r2SCAN predicts that ScNi₅ (P6/mmm, no. 191) has a V/N of 12.5 A^3/atom. Measurements on it find a volume of 12.34 Å³/atom (diffraction).
r2SCAN gives La₂Ti₂Ge₂O₁₁ (C2/m, no. 12) a V/N of 11.7 A^3/atom.
r2SCAN predicts that Li₂AuAs (F4̄3m, no. 216) has a V/N of 15.3 A^3/atom.
PBE predicts that La₃Zn₈ (Immm, no. 71) has a V/N of 22.1 A^3/atom.
r2SCAN predicts that zinc tetraphosphide (P4₁2₁2, no. 92) has a V/N of 18.3 A^3/atom.
r2SCAN gives Pd₆CdAl (P4/mmm, no. 123) a V/N of 15.2 A^3/atom.
r2SCAN+U gives FeCrF₆ (Imma, no. 74) a V/N of 16.9 A^3/atom.
PBE predicts that DyRhSn (P-62m) has a V/N of 21.2 A^3/atom.
PBE gives MgNi (P4/mmm) a V/N of 14.2 A^3/atom.
r2SCAN predicts that ThPdSn (Pnma, no. 62) (without spin polarization) has a V/N of 23.7 A^3/atom.
r2SCAN+rVV10 gives Cd₂Mn₅Fe₂S₁₀ (P1, no. 1) a V/N of 21.8 A^3/atom.
r2SCAN gives LaNi3Al2 (P6/mmm) a V/N of 15.6 A^3/atom.